Simulation summary

Compound & Symmetry & System & Theory & Remark & Formation energy from the elements [eV atom⁻¹] & measured \\
\hline
ZnCdSeS & I212121 & - & PET-OMat-S+D3(BJ) (machine-learned potential) & - & -0.67 & - \\
Ag3Au & Pmmn & - & PBE & doubtful: it includes the strain energy of another functional's geometry & 0.00 & - \\
rock-salt TaC & - & - & LDA & doubtful: it includes the strain energy of another functional's geometry & -0.73 & formation enthalpy = -35 kcal/mol (298 K) \\
Pb3SnTe4 & Pm-3m & - & r²SCAN+rVV10 & - & -0.43 & - \\
MnSeO4 & Cmcm & - & r²SCAN & - & -1.22 & - \\
MgCeLuGe2 & Cmmm & - & SevenNet-0 (machine-learned potential) & - & -0.71 & - \\
vacancy-ordered double perovskite SnCs2Br6 & - & - & PET-OMat-S (machine-learned potential) & - & -1.41 & - \\
Mg6SiGe2 & Immm & - & MS2 & doubtful: it includes the strain energy of another functional's geometry & -0.23 & - \\
Ag2NiSn & P4/nmm & - & WC & doubtful: it includes the strain energy of another functional's geometry & -0.05 & - \\
ordered In0.5Al1.5O3 & R3 & - & revPBE & doubtful: it includes the strain energy of another functional's geometry & -2.42 & - \\
cubic SrF2 & Fm-3m & - & PBE & doubtful: it includes the strain energy of another functional's geometry & -3.93 & formation enthalpy = -289 kcal/mol, or -4.18 eV/atom (298 K) \\
Sn8AuPd & C222 & - & MACE-MPA-0 (machine-learned potential) & - & -0.16 & - \\
ordered WGe0.5Si1.5 & Amm2 & - & PBEsol & - & -0.32 & - \\
SnGeSSe3 & Cm & two-dimensional crystal, 1L nanosheet & revPBE+D3(BJ) & doubtful: it includes the strain energy of another functional's geometry & -0.20 & - \\
β1-ZnNi & P4/mmm & - & LDA & doubtful: it includes the strain energy of another functional's geometry & -0.28 & - \\
GaInLa2O6 & R-3 & - & SevenNet-0 (machine-learned potential) & - & -2.60 & - \\
GaAl2In3N6 & P31m & - & PBE+D3(BJ) & doubtful: it includes the strain energy of another functional's geometry & -0.47 & - \\
ordered Al0.75Ga0.25H3 & R-3m & - & AM05 & - & 0.06 & - \\
Zn4Li4AsP3 & P-43m & - & PBE & - & -0.55 & - \\
anti-Ruddlesden-Popper Sr4Sb2O & I4/mmm & - & MACE-MPA-0 (machine-learned potential) & - & -1.62 & - \\
B1 MnO & - & - & optB88-vdW & not the ground state & -1.53 & formation enthalpy = -385 kJ/mol (cubic, 298 K) \\
K2S3 & Cmc21 & - & PBEsol & - & -0.84 & formation enthalpy = -467 kJ/mol (at 298 K, from a table of recommended values) \\
CoB & Pnma & - & PBEsol & - & -0.48 & - \\
Ir4Pd2ZnCuB4 & P1 & - & PBE & - & -0.27 & - \\